Simulation summary

We ran HSE on RbGeVCl6 (No. 149) (remark: doubtful) and found that its calculated widest gap in the density of states around E_F is 2.125 eV.

We ran HSE12s on Ga2SSeTe (No. 8) and found that its calculated widest gap in the density of states around E_F is 1.538 eV and its calculated energy separation between the highest filled and lowest empty states is 1.538 eV.

When a neutral silver interstitial (Ag_i) in AgNCO (No. 63) (32-atom supercell) is calculated with r2SCAN+D3(BJ)-ATM, the calculated widest gap in the density of states around E_F is 1.790 eV and the calculated energy separation between the highest filled and lowest empty states is 0.000 eV. When undoped AgNCO (Cmcm) is measured, the optical gap is 4.0 eV (optical).

We ran r²SCAN on a carbon atom occupying a nitrogen lattice site (C_N) (next to 4 Al) in ordered Sc0.4Al0.6N (No. 44) (1 out of 25) and found that its calculated widest gap in the density of states around E_F is 1.483 eV and its calculated energy separation between the highest filled and lowest empty states is 0.927 eV.